Calculated properties

Compound  Symmetry  System  Functional  Remark  Result  experimental value
RbInO2  R-3m  +3% uniaxial strain along [0001]  LDA  -  E_strained − E_unstrained 6.939 meV per atom; σ_uniaxial (tensile > 0) 5.010 GPa  -
AgMnInTe3  P1  +3% biaxial strain in the (100) plane, other dimensions held  WC  -  max. atomic spin moment m_s 4.244 μB  -
silicon tetrabromide (SiBr4)  I-43m  -  r2SCAN+D3(BJ)  -  calculated lowest direct bandgap 4.590 eV  -
MgSc2InN  P4/mmm  -  MACE-MPA-0 (machine-learned potential)  -  stiffness matrix element C44 78.26 GPa; Poisson's ratio from the Hill-averaged bulk and shear moduli 0.219; longitudinal sound speed in the polycrystalline material 6.084 km s⁻¹; aggregate shear-wave velocity V_S 3.648 km s⁻¹; Debye temperature from elastic constants 463.6 K  -
HfTaAlC  P-6m2  on the lattice of TiTaAlC  SCAN+rVV10  -  electronic DOS in a window of about ±0.2 eV centered on the Fermi energy 0.290 states/eV per atom  -
SnWMoS6  Cm  +1% uniaxial strain along [010]  MACE-MPA-0+D3(BJ) (machine-learned potential)  -  softest optical mode frequency at q = 0 (negative if unstable) 45.44 cm^-1  -
Ca3Bi2Se6  R-3m  -  r2SCAN+rVV10  -  softest optical mode frequency at q = 0 (negative if unstable) 24.21 cm^-1  -
ordered Mg0.25Hg0.25Zn0.5Te  R3m  -  LDA  -  m_e* 0.06 mₑ  -
Al2PAs  P-4m2  -3% biaxial strain in the (110) plane  PBEsol+D3  -  cell volume per atom 20.7 Å³ per atom  -
HfSeH2  R3m  -  LDA  -  cell volume per atom 11.3 Å³ per atom  -
HfCoP  P-62m  -  PBEsol  doubtful  phonon-limited basal-plane resistivity at 300 K 115.7 micro-ohm cm; phonon resistivity ρ_ph parallel to c at T = 300 K 113.9 micro-ohm cm; electron-phonon coupling strength λ 0.330; mean free path of electrons at 300 K 2.714 nm  -
hexagonal hafnium diboride  -  +1.5% uniaxial strain along [11-20]  TM  -  cell volume per atom 9.8 Å³ per atom  unstrained HfB2 (P6/mmm): volume 9.90 Å³/atom (diffraction)
InAsS  P21/m  -  PET-OMAD-S (machine-learned potential)  -  bulk modulus K 60 GPa  -
ordered InSbSe0.5S0.5Te2  P2/m  -  r2SCAN+D3(BJ)  without LO-TO splitting  maximum zone-center phonon frequency (no LO-TO splitting) 192 cm^-1  -
HgHfPd  P4/nmm  -  r2SCAN  -  heat of formation -0.40 eV atom⁻¹  -
Au2AgCd  P4/mmm  -  PET-MAD-S 1.6 (machine-learned potential)  -  cell volume per atom 18.2 Å³ per atom  -
Li5AgCu4  Cmmm  -  PET-MAD-S 1.6 (machine-learned potential)  -  heat of formation -0.02 eV atom⁻¹  -
Y2ZnIn  Fm-3m  -  PBEsol  -  cell volume per atom 23.8 Å³ per atom  -
MgPt2Al  P4/mmm  -  MACE-MPA-0 (machine-learned potential)  -  cell volume per atom 15.2 Å³ per atom  -
Sc6CoNi3Zn2  I4mm  -  r2SCAN  -  cell volume per atom 16.4 Å³ per atom  -
ordered Sc0.5Al0.5N  P3m1  at 5 GPa  r2SCAN  -  dilatation ΔV/V -2.779 %  -
Rb2MnI4  I4/mmm  -1.5% biaxial strain in the (001) plane  r2SCAN  -  cell volume per atom 42.6 Å³ per atom  -
AgMnO2  C2/m  -  TPSS  not the ground state  electronic DOS in a window of about ±0.2 eV centered on the Fermi energy 0.054 states/eV per atom; spin polarization near the Fermi level 67.36 %; max. atomic spin moment m_s 3.602 μB  -
LaInSe3  Pnma  -  DD-RSH-CAM  -  calculated VBM–CBM gap 1.81 eV  -
MnNi2SnN  P4/mmm  -  r2SCAN+rVV10  -  electronic DOS in a window of about ±0.4 eV centered on the Fermi energy 0.433 states/eV per atom; spin polarization near the Fermi level 9.39 %; max. atomic spin moment m_s 2.877 μB  -
ordered Ga0.75Al0.25P0.25As0.75  Pmm2  +1.5% uniaxial strain along [010]  LDA  -  calculated VBM–CBM gap 0.86 eV  -
ordered In0.5Al0.5P  P-4m2  -3% biaxial strain in the (100) plane  GFN1-xTB (tight binding)  -  E_strained − E_unstrained 15.97 meV per atom; mean in-plane stress σ_∥ (positive = tensile) -3.583 GPa  -
beta-Sn  I41/amd  -1.2% biaxial strain in the (100) plane  HSE06  -  calculated VBM–CBM gap 0.00 eV  unstrained Sn (I41/amd): band gap 0 eV (a metal, no gap)
GaAl2BAs4  P3m1  on the lattice of GaAl2BP4  r2SCAN50  -  calculated lowest direct bandgap 3.275 eV  -
Zr4NiCo  I422  -  EAM (force field)  -  cell volume per atom 18.0 Å³ per atom  -
RbInW2O8  P-3m1  -  HSE06  -  calculated lowest direct bandgap 6.361 eV  -
ordered AlP0.75As0.25  I-42m  -  PBEsol  -  calculated lowest direct bandgap 1.398 eV  -